Calculated properties

With HSE06, we obtain for YAlTeO6 in P312 a computed min. direct gap of 5.78 eV and a computed band gap including spin-orbit coupling of 5.50 eV. With HSE06+D3, we obtain for Sm2H4Se in R-3m a ΔEf of -1.18 eV atom⁻¹. Calculations on the tantalum niobium boride Ta2NbB2 in P4/mbm with r2SCAN yield a bulk elastic modulus of 264 GPa. Calculations on benitoite (TiBaSi3O9) with HSE06 yield a computed min. direct gap of 5.06 eV and a computed band gap including spin-orbit coupling of 5.04 eV. Calculations on the strontium niobium oxide Sr2Nb5O9 in P4/mmm with PBEsol yield a net magnetization of 0.00 μB/atom. Calculations on a Sc5P4S(001) slab in I4/m with r2SCAN yield a vacuum work function of 3.77 eV. With r2SCAN, we obtain for the barium silver germanide BaAgGe in Imm2 an elastic shear modulus of 23 GPa and an E-modulus of 59 GPa. With r2SCAN, we obtain for CaLa3Ir8 intermetallic in R3m a ρ(300 K) of 138.9 μΩ·cm. Calculations on LaSeI in Pmmn (wavelength: 193, thickness: 2000, diameter: 50, bias: 3, gap: HSE06, bands: hse06) with a photodiode's simulation (drift-diffusion, with HSE06's gap and carriers and r2SCAN's spectrum) yield a photodiode 3 dB bandwidth of 0.94 GHz, a quantum efficiency at a wavelength of 193 nm of 100 %, a bandwidth-efficiency product (BEP) of 0.94 GHz and a photocurrent density at saturation of 51.5 A/cm². Calculations on samarium orthoantimonate in P-1 with r2SCANh yield a total (electronic + ionic) dielectric constant of 13.8. With r2SCAN, we obtain for the aluminum titanium oxide AlTi2O5 in Cmcm a ΔEf of -3.25 eV atom⁻¹. With r2SCAN, we obtain for TmZr5 intermetallic in P-62m a bulk elastic modulus of 85 GPa. Calculations on lithium metatantalate in Pnma with r2SCAN yield a ΔEf of -2.83 eV atom⁻¹. When LiTaO3 (rhombohedral, R3c) is measured, the formation enthalpy is -1416 kJ/mol (powder, 298 K, oxide melt solution calorimetry with thermochemical cycle). With r2SCAN+rVV10, we obtain for the cadmium tin arsenide CdSn2As2 in I4_1/amd a D_calc of 5.61 g/cm^3, an energy relative to competing phases of 58 meV atom⁻¹, an E_coh per atom of 2.96 eV atom⁻¹ and an electronic density of states at the Fermi level N(EF) of 0.21 per eV per atom. With r2SCAN, we obtain for niobium hemicarbide in Pnma a ΔEf of -0.59 eV atom⁻¹. Measurements on Nb2C (phase not stated) find a formation enthalpy of -45.4 kcal/mol (298 K). Calculations on the rubidium cadmium chloride Rb4CdCl6 in R-3c with r2SCAN yield an atomic volume of 32.0 Å^3/atom. When it is measured, the volume is 31.61 Å³/atom (diffraction). With LDA, we obtain for Bi4Te2Se in R-3m a bulk elastic modulus of 46 GPa. Calculations on sulvanite Cu3NbTe4 in P-43m with phonons at Γ and the response to a field (r2SCAN) yield a static dielectric constant εs (AMSET input) of 9.3 and an effective polar-optical-phonon (POP) energy of 17 meV. With HSE06 with spin-orbit coupling where it matters, at 300 K, we obtain for chalcopyrite SnBeAs2 (carriers: electrons) an electron density-of-states effective mass (HSE06) of 0.69 m0. With r2SCAN+U+rVV10, we obtain for RbMo3Cl7 in C2/c an atomic volume of 26.6 Å^3/atom. Calculations on ZrNi3Ga2 in P63/mmc with r2SCAN, for the best-conducting or the mean polarisation (remark: above a zero of ε1 at 1.43 eV that is too damped to count) yield a ħω_p of the lowest plasmon (most conductive polarisation or polarisation average) of 15.25 eV. Calculations on the (213) face of calcium copper silicide CaCu2Si2 in I4/mmm with PBEsol yield a surface formation energy of 1.42 J/m². With HSE06, we obtain for the magnesium molybdenum oxide MgMo2O4 in Fd-3m a highest Γ-point phonon frequency without LO–TO splitting (HSE06) of 643 1/cm, a HSE06 integrated intensity of the strongest infrared band of 2950 km/mol per formula unit, a summed intensity of all IR-active modes per unit volume with the HSE06 hybrid functional of 52.51 km/mol per Å³, a HSE06 intensity of the strongest IR band as a share of the total IR intensity of 69 % and a strongest IR-active phonon frequency from the HSE06 hybrid functional of 439 1/cm. Calculations on the potassium chromium vanadium oxide KCrV2O7 in P2/c with r2SCAN+U (remark: the magnetic order is undecided) yield a net magnetization of 0.27 μB/atom.